Relaxed structures from a DFT study of Li on Bi's site in SrBi2Ta2O9 (Cmc21)

They can include metastable forms and reference structures, such as a clean host or a free molecule. Learned potentials proposed many of the starting structures, and made any amorphous part.

A periodic cell (Bi15LiO72Sr8Ta16, charge +2), relaxed in HSE06 with forces of up to 0.19 eV/Å left:
112
Lattice="0 0 -11.1166 0 11.1055 -5.5583 12.5713 -2.7764 0" pbc="T T T"
O 10.441 8.379 -15.484
O 1.722 8.37 -15.404
O 6.295 8.372 -15.092
O 8.673 4.552 -14.151
O 0.033 6.695 -14.054
O 3.948 7.282 -14.124
Ta 10.498 4.185 -13.999
Ta 2.109 6.963 -13.987
Sr 0.029 9.734 -13.989
Bi 5.028 4.196 -13.718
Bi 7.547 6.866 -13.609
Bi 5.096 9.586 -13.551
O 10.496 2.717 -12.695
O 2.192 5.474 -12.711
O 10.427 8.284 -12.701
O 1.741 2.741 -12.625
O 10.881 5.518 -12.631
O 1.716 8.295 -12.61
O 6.364 5.463 -12.496
O 6.346 8.261 -12.343
O 5.892 2.842 -12.099
O 4.066 3.932 -11.36
O 8.636 0.973 -11.27
O 0.081 4.407 -11.273
O 8.641 6.473 -11.328
O 12.505 7.188 -11.271
O 3.951 9.399 -11.259
Sr 0.031 1.367 -11.192
Ta 10.442 1.37 -11.216
Ta 1.982 4.177 -11.215
Sr 12.559 4.189 -11.203
Ta 10.545 6.96 -11.211
Ta 2.135 9.713 -11.214
O 4.903 2.839 -11.084
Li 5.17 0.703 -10.857
Bi 7.657 4.637 -10.868
Bi 4.99 7.162 -10.672
Bi 7.567 -1.204 -10.629
O 2.135 0.061 -9.905
O 10.919 0.051 -9.864
O 10.53 2.827 -9.935
O 2.13 5.619 -9.949
O 1.677 8.379 -9.86
O 10.381 8.401 -9.913
O 1.809 2.813 -9.847
O 10.876 5.595 -9.849
O 6.314 5.676 -9.641
O 6.274 8.454 -9.558
O 6.266 -0.008 -9.466
O 8.65 4.549 -8.585
O 3.935 7.334 -8.611
O 12.545 -1.627 -8.533
O 8.675 -0.941 -8.53
O 0.032 6.716 -8.515
Ta 10.555 -1.373 -8.439
Ta 2.181 1.412 -8.414
Sr -0.001 4.19 -8.423
Ta 10.478 4.188 -8.444
Ta 2.072 6.969 -8.441
Sr 0.026 9.732 -8.415
O 3.963 1.749 -8.269
Bi 7.604 1.081 -7.904
Bi 7.502 6.703 -7.887
Bi 4.992 9.495 -7.885
Bi 4.911 3.888 -7.733
O 10.497 2.728 -7.157
O 2.121 5.5 -7.172
O 2.031 -0.063 -7.134
O 10.915 -0.023 -7.07
O 1.656 2.75 -7.075
O 10.893 5.522 -7.077
O 1.74 8.303 -7.064
O 10.465 8.288 -7.145
O 6.315 2.645 -6.784
O 6.233 8.168 -6.776
O 6.347 -0.164 -6.73
O 6.255 5.415 -6.737
O 8.654 1.007 -5.847
O 3.928 3.819 -5.837
O 8.65 6.514 -5.764
O 3.957 9.386 -5.755
Sr 0.029 1.38 -5.66
Ta 10.482 1.38 -5.671
Ta 2.02 4.172 -5.662
O 0.026 4.434 -5.742
Ta 10.487 6.928 -5.658
O 0.015 9.964 -5.723
Sr 0.009 6.961 -5.648
Ta 2.098 9.731 -5.639
Bi 7.524 -1.305 -5.201
Bi 7.581 4.332 -5.161
Bi 5.003 7.12 -5.174
Bi 5.081 1.515 -5.092
O 2.034 0.057 -4.361
O 10.495 2.816 -4.368
O 2.115 5.604 -4.374
O 10.888 0.044 -4.306
O 1.698 2.822 -4.296
O 10.91 5.588 -4.296
O 6.365 0.105 -4.005
O 6.303 5.67 -4.026
O 6.255 2.95 -3.949
O 3.938 1.732 -3.076
O 12.537 -1.605 -2.946
Ta 10.537 -1.365 -2.865
O 8.668 -0.843 -2.874
Ta 2.125 1.407 -2.883
Sr 12.567 1.412 -2.891
Bi 7.578 0.972 -2.365
O 2.096 -0.044 -1.591
O 10.927 -0.005 -1.493
O 6.271 -0.164 -1.174

A periodic cell (Bi15LiO72Sr8Ta16, charge +4), relaxed in DD-RSH-CAM with forces of up to 0.18 eV/Å left:
112
Lattice="0 0 -11.1166 0 11.1055 -5.5583 12.5713 -2.7764 0" pbc="T T T"
O 10.607 8.338 -15.498
O 6.144 8.855 -15.169
O 8.691 4.522 -14.098
O 0.056 6.683 -14.121
Sr 12.547 6.947 -14.059
O 3.898 7.696 -14.135
Ta 10.516 4.142 -14.015
Ta 2.017 6.971 -14.023
Bi 4.95 3.82 -13.39
Bi 7.645 6.625 -13.4
Bi 5.094 9.431 -13.356
O 10.527 2.7 -12.73
O 2.128 5.533 -12.734
O 10.935 5.498 -12.695
O 10.42 8.23 -12.731
O 1.629 8.284 -12.672
O 6.128 2.489 -12.381
O 6.222 8.033 -12.399
O 6.545 5.192 -12.239
O 3.918 9.427 -11.607
O 3.921 3.773 -11.356
O 8.712 0.875 -11.303
Sr 0.01 1.357 -11.283
O 0.034 4.317 -11.339
Sr 0.038 6.856 -11.258
O 12.561 7.173 -11.314
Ta 2.028 9.721 -11.286
Ta 10.546 1.325 -11.234
Ta 2.11 4.14 -11.249
O 8.707 6.245 -11.211
Ta 10.598 6.896 -11.24
Bi 7.754 -1.443 -10.898
Li 5.195 2.397 -10.782
Bi 7.468 4.69 -10.47
Bi 4.889 7.239 -10.509
O 1.9 0.002 -9.982
O 10.555 2.764 -9.966
O 10.507 8.307 -9.96
O 10.938 -0.03 -9.897
O 1.774 2.757 -9.883
O 11.005 5.545 -9.919
O 2.062 5.569 -9.941
O 1.75 8.337 -9.941
O 6.482 3.176 -9.632
O 6.228 5.906 -9.458
O 6.129 8.619 -9.536
O 4.488 -0.058 -9.053
O 8.712 4.587 -8.831
O 8.642 -1.062 -8.742
O 12.561 3.93 -8.562
Ta 10.439 -1.393 -8.476
O 3.995 1.099 -8.522
O 0.014 1.173 -8.476
Ta 1.94 1.348 -8.497
Sr 0.031 4.151 -8.474
Ta 10.589 4.154 -8.514
Ta 2.065 6.951 -8.46
O 3.901 7.328 -8.537
Sr 0.015 9.735 -8.472
Bi 7.591 1.211 -7.75
Bi 5.161 4.053 -7.8
Bi 7.589 6.887 -7.739
Bi 5.021 9.67 -7.725
O 1.929 -0.09 -7.19
O 1.859 2.724 -7.159
O 10.517 2.731 -7.209
O 2.031 5.514 -7.172
O 10.576 8.286 -7.181
O 10.838 -0.062 -7.137
O 10.79 5.498 -7.138
O 1.639 8.284 -7.146
O 6.325 -0.24 -6.853
O 6.332 2.626 -6.781
O 6.394 5.41 -6.779
O 6.288 8.228 -6.703
O 8.654 1.105 -5.939
O 12.568 1.552 -5.806
O 3.974 3.882 -5.844
O 8.654 6.792 -5.799
O 12.558 7.108 -5.848
O 3.857 9.228 -5.845
Sr 0.016 1.415 -5.699
Ta 10.549 1.381 -5.71
Ta 2.148 4.166 -5.693
Sr -0.001 6.901 -5.708
Ta 10.547 6.91 -5.694
Ta 2.024 9.691 -5.702
Bi 5.053 1.59 -5.046
Bi 7.522 4.398 -5
Bi 4.953 7.302 -5
Bi 7.539 -1.183 -4.92
O 2.11 0.017 -4.418
O 10.803 -0.002 -4.372
O 1.724 2.809 -4.377
O 10.546 2.791 -4.396
O 10.869 5.54 -4.361
O 2.165 5.609 -4.391
O 1.643 8.331 -4.372
O 6.205 3.034 -4.037
O 6.361 0.245 -3.935
O 6.421 5.89 -3.926
O 0.032 1.177 -3.055
O 3.919 1.822 -3.075
O 8.65 -1.19 -2.981
Ta 10.516 -1.4 -2.921
Ta 2.065 1.397 -2.921
Sr 0.014 4.138 -2.914
Bi 7.54 1.252 -2.111
O 2.084 -0.06 -1.647
O 10.897 -0.058 -1.59
O 1.724 2.739 -1.582
O 6.46 -0.263 -1.055

A periodic cell (Bi15LiO72Sr8Ta16, charge +2, net moment 2 μB), relaxed in DD-RSH-CAM with forces of up to 0.34 eV/Å left:
112
Lattice="0 0 -11.1166 0 11.1055 -5.5583 12.5713 -2.7764 0" pbc="T T T"
O 10.517 8.391 -15.485
O 1.92 8.358 -15.417
O 6.313 8.28 -15.073
O 12.566 4.05 -14.191
O 8.647 4.46 -14.161
Ta 10.49 4.202 -14.016
Ta 2.012 6.963 -13.998
Sr 0.033 9.755 -14.027
O 3.915 6.712 -13.848
Bi 7.514 6.904 -13.633
Bi 5.197 9.642 -13.557
Bi 4.711 4.735 -13.534
O 1.789 2.796 -12.661
O 10.567 2.751 -12.711
O 10.842 5.532 -12.663
O 1.728 5.55 -12.706
O 1.748 8.335 -12.662
O 10.489 8.307 -12.698
O 6.319 5.556 -12.467
O 6.419 8.329 -12.37
O 5.879 2.476 -11.488
O 3.864 4.477 -11.548
O 8.69 0.897 -11.349
O 8.668 6.545 -11.266
O 12.526 7.163 -11.321
O 3.944 9.478 -11.256
Sr 0.052 1.395 -11.203
Ta 10.523 1.389 -11.22
O 12.555 1.545 -11.231
Ta 2.04 4.215 -11.236
Sr 0.001 6.941 -11.226
Ta 10.595 6.975 -11.226
Ta 2.147 9.738 -11.233
Li 5.044 0.001 -10.91
O 4.948 2.123 -10.863
Bi 7.798 4.735 -10.733
Bi 5.001 7.078 -10.613
Bi 7.709 -1.2 -10.538
O 10.872 0.04 -9.868
O 2.126 0.066 -9.881
O 1.852 2.824 -9.88
O 10.511 2.836 -9.938
O 1.926 5.613 -9.898
O 10.902 5.596 -9.889
O 1.689 8.371 -9.886
O 10.489 8.388 -9.913
O 6.331 5.676 -9.627
O 6.283 8.435 -9.584
O 6.266 -0.14 -9.481
O 8.68 4.608 -8.692
O 3.916 7.202 -8.665
O 12.564 -1.586 -8.552
O 8.694 -1.021 -8.568
O 12.551 4.022 -8.498
Sr 0.017 4.22 -8.484
Ta 10.537 4.215 -8.452
Ta 2.061 6.994 -8.468
Ta 10.584 -1.353 -8.44
Ta 2.161 1.445 -8.422
Sr 0.047 9.764 -8.438
O 3.927 1.822 -8.203
Bi 5.059 9.576 -7.952
Bi 7.622 1.195 -7.791
Bi 7.538 6.74 -7.812
Bi 4.9 3.875 -7.733
O 10.515 2.775 -7.169
O 2 -0.008 -7.121
O 10.91 -0.001 -7.095
O 1.62 2.798 -7.101
O 2.015 5.566 -7.146
O 10.859 5.568 -7.097
O 1.783 8.35 -7.092
O 10.633 8.324 -7.145
O 6.356 2.693 -6.867
O 6.382 -0.152 -6.758
O 6.198 8.17 -6.812
O 6.212 5.525 -6.7
O 8.665 1.108 -5.91
O 3.9 3.917 -5.89
O 3.971 9.653 -5.861
O 8.66 6.722 -5.831
Sr 0.046 1.388 -5.675
Ta 10.527 1.406 -5.681
O 12.561 1.65 -5.74
Ta 2.009 4.193 -5.691
Sr 0.013 7.003 -5.681
Ta 10.494 6.961 -5.661
Ta 2.106 9.771 -5.66
O 0.05 9.892 -5.646
Bi 5.155 7.011 -5.313
Bi 7.499 -1.387 -5.235
Bi 7.543 4.179 -4.975
Bi 5.076 1.489 -4.929
O 10.503 2.816 -4.375
O 2.019 5.572 -4.359
O 1.96 0.031 -4.347
O 10.835 0.052 -4.339
O 1.757 2.821 -4.329
O 10.815 5.598 -4.326
O 6.375 0.019 -4.007
O 6.306 2.842 -3.961
O 6.321 5.671 -4.031
O 3.935 1.508 -3.062
O 12.567 -1.515 -3.017
Ta 10.584 -1.356 -2.879
O 8.694 -0.952 -2.887
Ta 2.095 1.421 -2.897
Sr 12.562 1.434 -2.898
Bi 7.717 0.864 -2.382
O 1.933 0.025 -1.564
O 10.92 0.006 -1.544
O 6.322 -0.195 -1.262

A periodic cell (Bi15LiO72Sr8Ta16, charge +1, net moment 1 μB), relaxed in DD-RSH-CAM with forces of up to 0.13 eV/Å left:
112
Lattice="0 0 -11.1166 0 11.1055 -5.5583 12.5713 -2.7764 0" pbc="T T T"
O 10.475 8.393 -15.49
O 1.718 8.375 -15.431
O 6.277 8.339 -15.061
O 8.663 4.54 -14.183
O 12.523 3.984 -14.142
O 3.901 7.147 -14.076
Ta 10.502 4.192 -14.006
Ta 2.057 6.977 -14.006
Sr 0.013 9.749 -14.014
Bi 7.512 6.831 -13.562
Bi 4.907 4.257 -13.455
Bi 5.127 9.564 -13.512
O 10.483 2.739 -12.709
O 1.702 2.777 -12.659
O 1.879 5.559 -12.72
O 1.678 8.337 -12.657
O 10.48 8.293 -12.703
O 10.853 5.53 -12.65
O 5.884 2.524 -12.352
O 6.381 5.398 -12.431
O 6.303 8.201 -12.337
O 3.875 4.197 -11.514
O 8.699 0.873 -11.343
O 12.541 1.61 -11.277
O 8.655 6.528 -11.29
O 12.514 7.181 -11.292
O 3.907 9.403 -11.309
Sr 0.032 1.402 -11.203
Ta 10.516 1.389 -11.213
Ta 2.061 4.194 -11.235
Sr 0.002 6.942 -11.232
Ta 10.563 6.967 -11.221
Ta 2.111 9.732 -11.241
O 6.02 2.577 -11.076
Li 5.458 0.735 -10.833
Bi 7.755 4.697 -10.717
Bi 4.992 7.13 -10.6
Bi 7.637 -1.25 -10.534
O 10.898 0.042 -9.863
O 2.083 0.054 -9.899
O 1.769 2.819 -9.874
O 10.473 2.83 -9.929
O 1.986 5.616 -9.919
O 10.876 5.592 -9.88
O 1.664 8.378 -9.885
O 10.451 8.391 -9.923
O 6.342 5.718 -9.609
O 6.211 8.491 -9.554
O 6.322 -0.081 -9.425
O 8.67 4.609 -8.604
O 3.89 7.286 -8.611
O 12.547 -1.612 -8.542
O 8.699 -0.981 -8.524
O 12.544 3.984 -8.532
Sr 0.014 4.21 -8.472
Ta 2.042 6.99 -8.462
Ta 10.579 -1.361 -8.437
Ta 2.157 1.437 -8.443
Ta 10.512 4.2 -8.441
Sr 0.017 9.748 -8.438
O 3.927 1.785 -8.319
Bi 7.601 1.075 -7.835
Bi 7.516 6.698 -7.766
Bi 5.005 9.512 -7.787
Bi 4.933 3.874 -7.713
O 10.507 2.758 -7.159
O 2.014 5.552 -7.159
O 10.533 8.311 -7.158
O 2.003 -0.014 -7.128
O 10.924 -0.011 -7.09
O 1.635 2.78 -7.104
O 10.879 5.55 -7.091
O 1.7 8.336 -7.098
O 6.28 2.59 -6.801
O 6.371 -0.222 -6.727
O 6.253 5.397 -6.697
O 6.18 8.119 -6.74
O 8.674 1.012 -5.883
O 3.877 3.877 -5.895
O 12.564 1.651 -5.751
O 8.662 6.612 -5.802
O 3.911 9.41 -5.793
Sr 0.034 1.386 -5.681
Ta 10.5 1.389 -5.677
Ta 1.99 4.189 -5.685
Sr 12.562 4.196 -5.664
Ta 10.498 6.951 -5.661
Ta 2.068 9.748 -5.656
O 0.007 9.963 -5.723
Bi 7.488 -1.333 -5.14
Bi 5.037 7.053 -5.122
Bi 5.075 1.523 -4.972
Bi 7.541 4.262 -5.022
O 2.013 0.049 -4.358
O 10.473 2.813 -4.379
O 2.036 5.598 -4.375
O 10.875 0.047 -4.327
O 1.693 2.829 -4.326
O 10.864 5.609 -4.322
O 6.392 0.12 -3.992
O 6.201 2.972 -3.952
O 6.332 5.702 -3.995
O 3.896 1.718 -3.062
O 12.55 -1.586 -2.993
Ta 10.562 -1.36 -2.879
O 8.679 -0.93 -2.917
Ta 2.076 1.421 -2.894
Sr 12.565 1.445 -2.88
Bi 7.695 0.901 -2.313
O 2.031 -0.002 -1.579
O 10.92 -0.009 -1.542
O 6.36 -0.238 -1.165

A periodic cell (Bi15LiO72Sr8Ta16), relaxed in DD-RSH-CAM with forces of up to 0.29 eV/Å left:
112
Lattice="0 0 -11.1166 0 11.1055 -5.5583 12.5713 -2.7764 0" pbc="T T T"
O 10.503 8.373 -15.529
O 1.662 8.367 -15.44
O 6.324 8.455 -15.13
O 3.888 7.308 -14.163
O 8.665 4.528 -14.065
O -0.001 6.732 -14.104
Ta 10.498 4.204 -14.001
Ta 2.042 6.955 -14.023
Sr 0.011 9.768 -14.012
Bi 7.548 6.705 -13.381
Bi 5.002 3.97 -13.306
Bi 4.966 9.501 -13.331
O 10.56 2.752 -12.731
O 2.034 5.527 -12.713
O 10.902 5.545 -12.659
O 1.68 8.307 -12.669
O 10.488 8.293 -12.736
O 1.688 2.758 -12.649
O 6.271 2.686 -12.261
O 6.283 5.445 -12.254
O 6.178 8.11 -12.324
O 8.692 1.101 -11.439
O 3.904 3.891 -11.359
O 3.892 9.394 -11.432
O 0.005 4.398 -11.302
O 8.677 6.625 -11.349
O 0.015 9.963 -11.336
Sr 0.005 1.389 -11.209
Ta 10.518 1.394 -11.24
Ta 2.082 4.166 -11.223
Sr 0.009 6.931 -11.244
Ta 10.497 6.943 -11.236
Ta 2.033 9.73 -11.246
O 6.228 -0.013 -10.908
Bi 7.731 -1.553 -10.686
Li 5.487 1.865 -10.678
Bi 5.085 7.005 -10.706
Bi 7.544 4.24 -10.556
O 10.554 8.379 -9.95
O 2.053 0.035 -9.923
O 10.867 0.048 -9.895
O 1.706 2.808 -9.868
O 10.497 2.837 -9.95
O 2.076 5.602 -9.92
O 10.907 5.593 -9.892
O 1.697 8.369 -9.89
O 6.213 8.414 -9.565
O 6.307 5.653 -9.548
O 6.405 2.91 -9.395
O 8.626 -1.099 -8.769
O 8.69 4.559 -8.569
O 0.005 6.708 -8.562
O 12.501 -1.582 -8.549
Ta 10.518 -1.373 -8.464
Ta 2.161 1.425 -8.473
Sr 12.569 1.386 -8.452
Ta 10.522 4.188 -8.464
Sr 12.57 6.977 -8.46
O 3.879 7.375 -8.479
O 3.934 1.754 -8.439
Ta 2.036 6.957 -8.44
Bi 5.103 3.833 -7.977
Bi 4.872 9.325 -7.866
Bi 7.535 6.69 -7.848
Bi 7.59 1.251 -7.694
O 2.025 -0.025 -7.169
O 10.513 2.753 -7.18
O 10.548 8.29 -7.176
O 10.779 -0.025 -7.117
O 1.667 2.76 -7.106
O 2.034 5.519 -7.145
O 10.906 5.528 -7.105
O 1.611 8.307 -7.11
O 6.318 -0.18 -6.88
O 6.357 5.341 -6.766
O 6.224 8.144 -6.773
O 6.311 2.625 -6.683
O 3.836 9.23 -5.862
O 8.635 1.151 -5.842
O 12.508 1.602 -5.781
O 8.669 6.661 -5.823
O 0 9.958 -5.75
Sr 12.567 -1.384 -5.7
Ta 10.53 1.415 -5.662
O 3.886 3.764 -5.709
Ta 2.101 4.133 -5.682
Sr 0.004 6.921 -5.659
Ta 10.517 6.928 -5.685
Ta 2.041 9.717 -5.671
Bi 7.476 4.305 -5.079
Bi 5 1.572 -4.988
Bi 5.038 7.085 -5.039
Bi 7.504 -1.238 -4.922
O 2.067 0.043 -4.376
O 10.499 2.84 -4.379
O 2.018 5.589 -4.382
O 10.833 0.044 -4.33
O 1.631 2.811 -4.326
O 10.874 5.587 -4.328
O 6.242 2.92 -3.957
O 6.334 5.693 -3.967
O 6.306 0.145 -3.931
O 8.662 -1.124 -3.028
O 0.002 1.181 -2.998
O 3.873 1.789 -3.046
Ta 10.515 -1.375 -2.896
Ta 2.043 1.416 -2.891
Sr 0.005 4.201 -2.884
Bi 7.53 1.361 -2.206
O 2.044 -0.035 -1.605
O 10.891 -0.028 -1.553
O 6.258 -0.083 -1.205

A periodic cell (Bi15LiO72Sr8Ta16, charge -2), relaxed in DD-RSH-CAM with forces of up to 0.15 eV/Å left:
112
Lattice="0 0 -11.1166 0 11.1055 -5.5583 12.5713 -2.7764 0" pbc="T T T"
O 1.65 8.355 -15.451
O 10.511 8.366 -15.513
O 6.196 8.5 -15.154
O 3.87 7.281 -14.176
O 12.545 3.936 -14.12
O 8.671 4.543 -14.149
Ta 10.495 4.181 -14.029
Ta 2.05 6.953 -14.035
Sr 0.002 9.752 -14.016
Bi 5.079 9.588 -13.501
Bi 7.531 6.728 -13.422
Bi 5.011 3.916 -13.313
O 10.498 2.734 -12.726
O 1.688 2.76 -12.656
O 1.982 5.534 -12.717
O 10.886 5.515 -12.662
O 1.667 8.303 -12.673
O 10.537 8.281 -12.732
O 6.213 8.162 -12.395
O 6.245 2.598 -12.303
O 6.337 5.381 -12.345
O 3.891 3.974 -11.378
O 8.681 6.617 -11.395
O 3.877 9.355 -11.359
O 8.654 1.032 -11.331
O 12.541 1.605 -11.31
O 12.56 7.162 -11.329
Ta 2.064 9.707 -11.253
Sr 0.001 1.388 -11.224
Ta 10.494 1.384 -11.24
Ta 2.074 4.165 -11.239
Sr 0.001 6.921 -11.243
Ta 10.508 6.93 -11.243
Bi 5.037 7.174 -10.671
Bi 7.535 -1.179 -10.634
Li 5.785 1.561 -10.637
Bi 7.524 4.31 -10.612
O 2.066 0.023 -9.913
O 10.87 0.038 -9.883
O 1.716 2.802 -9.879
O 10.485 2.826 -9.944
O 2.002 5.589 -9.929
O 10.893 5.58 -9.889
O 1.652 8.351 -9.893
O 10.538 8.368 -9.947
O 6.331 5.728 -9.6
O 6.211 8.527 -9.578
O 6.352 0.118 -9.517
O 6.409 2.937 -9.424
O 12.55 -1.603 -8.566
O 8.684 -1.065 -8.594
O 8.695 4.593 -8.581
O 3.871 7.31 -8.612
Ta 10.516 -1.38 -8.46
Ta 2.117 1.414 -8.466
Sr 12.568 1.394 -8.455
O 12.55 3.923 -8.54
Ta 10.512 4.179 -8.455
Ta 2.057 6.959 -8.462
Sr -0.001 9.743 -8.463
O 3.891 1.794 -8.363
Bi 7.484 1.205 -7.974
Bi 5.045 3.828 -8.011
Bi 7.517 6.702 -7.874
Bi 5.048 9.539 -7.852
O 2.013 -0.033 -7.151
O 10.479 2.73 -7.165
O 2.049 5.52 -7.154
O 10.506 8.278 -7.179
O 10.878 -0.034 -7.099
O 1.621 2.754 -7.105
O 10.914 5.516 -7.102
O 1.653 8.302 -7.113
O 6.329 -0.161 -6.798
O 6.218 2.572 -6.776
O 6.346 5.332 -6.815
O 6.195 8.12 -6.797
O 12.548 1.628 -5.767
O 3.86 3.74 -5.776
O 8.686 6.56 -5.833
O 12.569 7.191 -5.771
O 3.868 9.298 -5.816
O 8.68 0.976 -5.727
Sr -0.001 1.365 -5.69
Ta 10.487 1.372 -5.677
Ta 2.059 4.137 -5.694
Sr 12.569 4.14 -5.675
Ta 10.504 6.934 -5.689
Ta 2.064 9.718 -5.68
Bi 7.546 -1.136 -5.088
Bi 5.011 1.608 -5.117
Bi 7.491 4.342 -5.113
Bi 5.015 7.105 -5.108
O 2.031 0.027 -4.367
O 10.497 2.818 -4.384
O 2.027 5.577 -4.378
O 10.916 0.025 -4.32
O 1.643 2.795 -4.324
O 10.89 5.588 -4.33
O 6.325 0.185 -4
O 6.225 2.933 -4.026
O 6.345 5.739 -4.043
O 8.685 -1.04 -3.068
O 12.569 -1.617 -2.955
O 3.876 1.758 -3.042
Ta 10.504 -1.373 -2.907
Ta 2.059 1.403 -2.903
Sr 12.567 1.41 -2.9
Bi 7.486 1.234 -2.282
O 2.058 -0.036 -1.594
O 10.867 -0.034 -1.54
O 6.366 -0.205 -1.236

A periodic cell (Bi15LiO72Sr8Ta16, charge -1, net moment 1 μB), relaxed in DD-RSH-CAM with forces of up to 0.16 eV/Å left:
112
Lattice="0 0 -11.1166 0 11.1055 -5.5583 12.5713 -2.7764 0" pbc="T T T"
O 1.667 8.369 -15.46
O 10.457 8.386 -15.51
O 6.206 8.489 -15.143
O 12.537 3.936 -14.15
O 8.658 4.551 -14.133
O 3.871 7.292 -14.14
Ta 10.487 4.193 -14.033
Ta 2.042 6.952 -14.047
Sr 0.006 9.763 -14.03
Bi 7.54 6.698 -13.394
Bi 4.978 9.465 -13.42
Bi 5.035 3.904 -13.278
O 10.503 2.749 -12.738
O 1.699 2.775 -12.669
O 1.98 5.54 -12.727
O 10.884 5.536 -12.685
O 1.649 8.312 -12.692
O 10.518 8.31 -12.733
O 6.19 8.106 -12.353
O 6.341 5.363 -12.325
O 6.233 2.56 -12.249
O 8.657 1.04 -11.351
O 3.895 3.995 -11.363
O 8.678 6.623 -11.377
O 12.562 7.183 -11.352
O 3.862 9.342 -11.405
O 12.542 1.62 -11.32
Sr 0.001 6.936 -11.262
Ta 10.509 6.949 -11.257
Ta 2.045 9.72 -11.265
Sr 0.002 1.404 -11.241
Ta 10.5 1.4 -11.246
Ta 2.069 4.179 -11.246
Bi 7.558 -1.225 -10.598
Li 5.796 1.608 -10.602
Bi 7.599 4.284 -10.558
Bi 5.038 7.056 -10.644
O 10.476 2.84 -9.955
O 2.068 0.042 -9.928
O 10.882 0.047 -9.91
O 1.702 2.816 -9.891
O 2.008 5.605 -9.937
O 10.915 5.599 -9.915
O 1.664 8.371 -9.902
O 10.538 8.371 -9.948
O 6.322 5.664 -9.578
O 6.217 8.449 -9.581
O 6.385 0.142 -9.499
O 6.515 2.907 -9.364
O 12.541 -1.601 -8.586
O 12.559 3.957 -8.584
O 8.713 4.623 -8.597
O 3.877 7.301 -8.593
Ta 10.538 -1.355 -8.463
O 8.689 -0.943 -8.55
Ta 2.132 1.431 -8.483
Sr 0.012 4.196 -8.483
Ta 10.549 4.215 -8.473
Ta 2.054 6.981 -8.468
Sr 0.003 9.778 -8.477
O 3.903 1.796 -8.416
Bi 5.091 3.799 -8.028
Bi 7.428 1.068 -7.861
Bi 7.541 6.685 -7.836
Bi 5.025 9.515 -7.785
O 2.025 -0.016 -7.166
O 10.551 2.782 -7.188
O 2 5.535 -7.16
O 10.543 8.307 -7.171
O 10.922 -0.008 -7.123
O 1.627 2.776 -7.115
O 10.925 5.554 -7.121
O 1.642 8.322 -7.122
O 6.241 2.517 -6.763
O 6.359 5.303 -6.794
O 6.206 8.1 -6.765
O 6.266 -0.249 -6.745
O 8.651 1.091 -6.042
O 8.687 6.584 -5.858
O 3.862 9.336 -5.853
O 3.882 3.787 -5.782
Sr 0.002 1.385 -5.696
Ta 10.54 1.41 -5.717
O 12.505 1.636 -5.733
Ta 2.103 4.147 -5.711
Sr 0.002 6.939 -5.683
Ta 10.506 6.952 -5.685
O 12.563 7.202 -5.734
Ta 2.048 9.736 -5.685
Bi 5.027 1.539 -5.051
Bi 7.502 4.295 -5.091
Bi 5.049 7.07 -5.092
Bi 7.488 -1.278 -5.024
O 2.029 0.04 -4.385
O 10.785 0.047 -4.359
O 10.431 2.823 -4.405
O 2.037 5.595 -4.396
O 1.659 2.816 -4.341
O 10.875 5.595 -4.343
O 6.323 0.134 -3.985
O 6.247 2.898 -4.009
O 6.355 5.716 -4.032
O 12.554 -1.56 -3.008
O 8.644 -1.123 -3.031
O 3.879 1.712 -3.041
Ta 10.482 -1.367 -2.911
Ta 2.051 1.419 -2.917
Sr 12.56 1.41 -2.916
Bi 7.483 1.205 -2.202
O 2.002 -0.021 -1.61
O 10.854 -0.009 -1.57
O 6.361 -0.243 -1.163
